DFT results

PdAl2 (space group Fm-3m) was studied in PET-MAD-S 1.6 (machine-learned potential), where its heat of formation equals -0.62 eV per atom. When B6P (R-3m) is measured, the band gap is 3.3 eV (boron carbide type, 300 K, indirect, E perpendicular to c, optical absorption). Within HSE06@PBE, B6P (boron subphosphide) (space group R-3m) is found to have a theoretical bandgap energy of 3.25 eV. HfV2TiO8 (space group Pm) was studied in GGA-PBE, where its DOS near E_F (about ±0.4 eV) equals 0.185 states/eV per atom, its spin polarization near the Fermi level equals 86.66 % and its max. atomic spin moment m_s equals 1.152 μB. Within DFT-LDA, a two-dimensional structure of As2Se3 (diarsenic triselenide) (remark: doubtful: it relaxed to a cell whose proportions differ from the given one's by over 8%) is found to have a VBM depth below vacuum of 4.97 eV. As measured, bulk CdTe (F-43m) has a band gap of 1.45 eV (298 K). Within GLLB-SC, a (110) slab of zinc-blende cadmium(II) telluride (t_film = 6.9 Å) is found to have a theoretical lowest direct band-gap energy E_dir of 2.656 eV. A neutral C-on-Sn antisite (C_{Sn}) (site 1 of 2) in Sn2Si7C (space group P1) (30-atom host supercell, chemical potentials taken from the elemental phases) was studied in GGA-PBE (remark: doubtful: it includes the strain energy of another functional's geometry), where its E_form equals 0.21 eV. Within GGA-PBE, a two-dimensional structure of Hf2Te3Se is found to have a mean NN distance of 2.789 angstrom, a thickness t measured between outermost atomic centres of 3.610 angstrom, an a-axis length of 3.921 angstrom, a cell parameter along the b axis of 6.788 angstrom, an average bond length from Se to its 3 closest atoms of 2.680 angstrom and an average bond length from Te to its 3 closest atoms of 2.901 angstrom. Within HSE, Pd2AsP3 (space group P1) is found to have a theoretical bandgap energy of 1.06 eV. As measured, SnO2 (P42/mnm) has an electron affinity of 4.9 eV. Within DFT-LDA, a (110) slab of rutile tin(IV) oxide (t_film = 10.1 Å) is found to have an E_vac − E_CBM of 6.92 eV. Experimentally, Mn2V2O7 (C2/m) has a band gap of 1.75 eV (beta, monoclinic thortveitite-like, powder, UV-vis diffuse reflectance). beta-manganese(II) pyrovanadate (space group C2/m) was studied in GGA-PBE (remark: doubtful), where its theoretical bandgap energy equals 0.19 eV. Within HSE03, a (100) slab of KLaTi2O6 (space group I-42m) (t_film = 10.9 Å) is found to have a theoretical lowest direct band-gap energy E_dir of 3.668 eV. As measured, bulk SnSe2 (P-3m1) has a band gap of 1.02 eV. A two-dimensional structure of 1T-stannic selenide (2-layer stack) was studied in HSEsol, where its theoretical bandgap energy equals 1.24 eV. Ba2LaNbO6 (space group C2/m) was studied in HSE06@PBE, where its theoretical lowest direct band-gap energy E_dir equals 5.179 eV. Se incorporated on the N sublattice (Se_{N}) in willemite-II trisilicon tetranitride (1 in every 16 substituted) was studied in GGA-PBEsol, where its a-axis length equals 6.583 angstrom, its average of the 3 shortest interatomic distances from the doping site equals 2.242 angstrom and its volume change per atom equals 5.950 %. CrWB2 (space group Amm2) was studied in rVV10 (remark: doubtful: it includes the strain energy of another functional's geometry), where its heat of formation equals -0.34 eV per atom. Within GGA-PBEsol, CsRbNaScF6 (space group F-43m) (remark: doubtful) is found to have a conduction-band effective mass of 7.08 m₀.